First-principles data

When InP (F-43m) is measured, the Poisson's ratio is 0.37 (zincblende, single crystal, 300 K, stress and strain within (111) plane, derived from measured elastic constants, ultrasound velocity), the microindentation hardness is 4.3 GPa (300 K), the longitudinal speed of sound is 5.13 km/s, the transverse speed of sound is 3.08 km/s and the Debye temperature is 321 K (zincblende, 300 K). We ran r2SCAN meta-GGA on zinc-blende indium phosphide and found that its Poisson's ratio (Hill) is 0.284, its theoretical Vickers hardness (Hv, empirical model) is 5.221 GPa, its longitudinal sound speed in the polycrystalline material is 4.937 km/s, its transverse elastic wave velocity in the polycrystal is 2.710 km/s and its elastic-constant Debye temperature TD is 304.7 K. We ran DFT (PBEsol) on HfNF in F-43m, No. 216 and found that its Poisson's ratio (Hill) is 0.326, its longitudinal sound speed in the polycrystalline material is 5.769 km/s, its transverse elastic wave velocity in the polycrystal is 2.932 km/s and its elastic-constant Debye temperature TD is 438.9 K. We ran optB88-vdW on V6CuNi in Pm-3 and found that its Poisson's ratio (Hill) is 0.305, its longitudinal sound speed in the polycrystalline material is 6.740 km/s, its transverse elastic wave velocity in the polycrystal is 3.568 km/s and its elastic-constant Debye temperature TD is 506.9 K. We ran DFT (PBEsol) on ordered RbTa0.5Nb0.5O3 in Fm-3m, No. 225 and found that its Poisson's ratio (Hill) is 0.232, its longitudinal sound speed in the polycrystalline material is 7.264 km/s, its transverse elastic wave velocity in the polycrystal is 4.292 km/s and its elastic-constant Debye temperature TD is 601.2 K. Experimentally, unstrained ScN (Fm-3m) has a Debye temperature of 721 K. We ran DFT (PBEsol) on rock-salt ScN in Fm-3m (on the lattice of HfN) and found that its Poisson's ratio (Hill) is 0.178, its longitudinal sound speed in the polycrystalline material is 9.689 km/s, its transverse elastic wave velocity in the polycrystal is 6.063 km/s and its elastic-constant Debye temperature TD is 882.3 K. As measured, SnTe (Fm-3m) has a Poisson's ratio of 0.267 (isotropic average of measured elastic constants). We ran DFT (PBEsol) on rock-salt SnTe in Fm-3m (remark: doubtful) and found that its Poisson's ratio (Hill) is 0.232. In the lab, Au2Bi (Fd-3m) shows a Debye temperature of 153 K (cubic Laves phase, single crystal, calorimetric, low-temperature heat capacity). We ran DFT (PBEsol) on cubic Laves phase Au2Bi and found that its Poisson's ratio (Hill) is 0.392, its longitudinal sound speed in the polycrystalline material is 3.178 km/s, its transverse elastic wave velocity in the polycrystal is 1.339 km/s and its elastic-constant Debye temperature TD is 163.8 K. We ran DFT-LDA on ordered Mg0.75Zn0.25O in Pm-3m, No. 221 and found that its Poisson's ratio (Hill) is 0.230, its longitudinal sound speed in the polycrystalline material is 8.596 km/s, its transverse elastic wave velocity in the polycrystal is 5.091 km/s and its elastic-constant Debye temperature TD is 804.0 K. In the lab, unstrained CsPbCl3 (cubic perovskite, Pm-3m) shows a Poisson's ratio of 0.373 (single crystal, 323 K, isotropic Hill average from single-crystal elastic constants, ultrasonic pulse). When CsPbCl3 in Pm-3m (on the lattice of CsHgCl3) is calculated with PBE+D3, the Poisson's ratio (Hill) is 0.365. As measured, MgTiO3 (R-3) has a Debye temperature of 687 K (from elastic constants, from the density and sound velocities measured by Liebermann). As measured, MgTiO3 (ilmenite structure, R-3) has a longitudinal speed of sound of 8.38 km/s (polycrystal) and a transverse speed of sound of 4.49 km/s (polycrystal). We ran DFT (PBE) on cubic perovskite magnesium titanate and found that its Poisson's ratio (Hill) is 0.294, its longitudinal sound speed in the polycrystalline material is 9.138 km/s, its transverse elastic wave velocity in the polycrystal is 4.933 km/s and its elastic-constant Debye temperature TD is 730.9 K. When SrS in Fm-3m (on the lattice of SrSe) is calculated with r2SCAN+D3(BJ), the Poisson's ratio (Hill) is 0.164, the longitudinal sound speed in the polycrystalline material is 4.640 km/s, the transverse elastic wave velocity in the polycrystal is 2.943 km/s and the elastic-constant Debye temperature TD is 308.7 K. We ran DFT (PBEsol) on zinc-blende Si0.5Sn0.5 and found that its Poisson's ratio (Hill) is 0.241, its theoretical Vickers hardness (Hv, empirical model) is 5.822 GPa, its longitudinal sound speed in the polycrystalline material is 5.003 km/s, its transverse elastic wave velocity in the polycrystal is 2.921 km/s and its elastic-constant Debye temperature TD is 321.6 K. Experimentally, NbFeSb (F-43m) has a Debye temperature of 375 K (polycrystal, calorimetric, C/T vs T² fit below 11 K). We ran DFT (PBEsol) on NbFeSb in F-43m and found that its Poisson's ratio (Hill) is 0.293, its longitudinal sound speed in the polycrystalline material is 5.856 km/s, its transverse elastic wave velocity in the polycrystal is 3.170 km/s and its elastic-constant Debye temperature TD is 409.6 K. We ran vdW-DF2 on L12 Ni3Ge in Pm-3m and found that its Poisson's ratio (Hill) is 0.311, its longitudinal sound speed in the polycrystalline material is 5.468 km/s, its transverse elastic wave velocity in the polycrystal is 2.861 km/s and its elastic-constant Debye temperature TD is 410.9 K. When B1 magnesium sulfide is calculated with DFT-LDA, the Poisson's ratio (Hill) is 0.208, the longitudinal sound speed in the polycrystalline material is 7.527 km/s, the transverse elastic wave velocity in the polycrystal is 4.571 km/s and the elastic-constant Debye temperature TD is 582.5 K. When Ge (Fd-3m) is measured, the Poisson's ratio is 0.278 (cubic), the microindentation hardness is 800 kgf/mm² (single crystal), the longitudinal speed of sound is 5.5 km/s (single crystal), the transverse speed of sound is 3.26 km/s and the Debye temperature is 370 K (diamond, 0 K). When diamond-cubic germanium is calculated with DFT-LDA, the Poisson's ratio (Hill) is 0.198, the theoretical Vickers hardness (Hv, empirical model) is 8.301 GPa, the longitudinal sound speed in the polycrystalline material is 5.144 km/s, the transverse elastic wave velocity in the polycrystal is 3.155 km/s and the elastic-constant Debye temperature TD is 370.9 K.